When Li2MoO4 (R-3) is measured, the formation enthalpy is -1521 kJ/mol (hexagonal). Calculations on Li2MoO4 (space group R-3) with GGA-PBEsol yield a formation energy of -2.19 eV/atom.
Calculations on hexagonal Ni2P (dinickel phosphide) (space group P-62m, #189) with r²SCAN yield a cohesion energy of 4.71 eV/atom.
With RPA, we obtain for Ru2MnGe (space group Fm-3m) (on the r2SCAN structure) a cohesion energy of 5.18 eV/atom.
Calculations on L12 ScRh3 with LDA yield a magnetic moment per atom of 0.00 μB/atom.
When LiMnPO4 (Pnma) is measured, the volume is 10.81 Å³/atom (diffraction). Calculations on LiMnPO4 (space group Pnma) with PBE+D3 (remark: D3 may have made this false) yield a V/N of 10.7 Å^3/atom.
In experiments on MgS (Fm-3m), the zone-centre TO phonon is 237 cm⁻¹ (NaCl type). Calculations on B1 magnesium monosulfide with HSEsol yield a Γ-point TO mode frequency of 245 cm⁻¹.
Experiment gives Hf2InC (P63/mmc) a Debye temperature of 330 K (211 MAX phase, calorimetric). With HSEsol, we obtain for Hf2InC MAX phase (space group P63/mmc) a Debye temperature of 391 K.
With vdW-DF3-opt2, we obtain for orthorhombic Ba2YCu3O7 (yttrium barium cuprate) (space group Pmmm, #47) a stiffness matrix element C33 of 167 GPa, a stiffness matrix element C44 of 54.0 GPa and a stiffness matrix element C66 of 88.0 GPa.
Experiment gives NaBF4 (Cmcm) a volume of 12.11 Å³/atom (diffraction). Calculations on ferruccite (sodium borofluoride) (space group Cmcm, #63) with revPBE+D3 yield a V/N of 12.7 Å^3/atom.
Calculations on tetragonal ZrAu2 (space group I4/mmm, #139) with r2SCAN0 yield a formation energy of -0.66 eV/atom.
Experimentally, NdVO4 (I41/amd) has a band gap of 3.72 eV (optical absorption). With CAM-B3LYP, we obtain for zircon-type neodymium orthovanadate (using the r²SCAN-relaxed structure) (remark: 4f levels left out) a computed energy gap of 7.66 eV.